Simulation summary

T′-Nd2CuO4 (I4/mmm), +5.4% shear strain between [100] and [001] by GGA-PBE -> mean nearest-neighbour (NN) spacing 2.165 Å, min. O–1NN distance 1.976 Å, longest O–neighbour distance in the first coordination sphere 2.354 Å
Li2AgBi (Fm-3m) by RPBE -> volume 19.9 Å3/atom; vs experimental value: Li2AgBi (F-43m): volume = 19.10 Å³/atom (diffraction)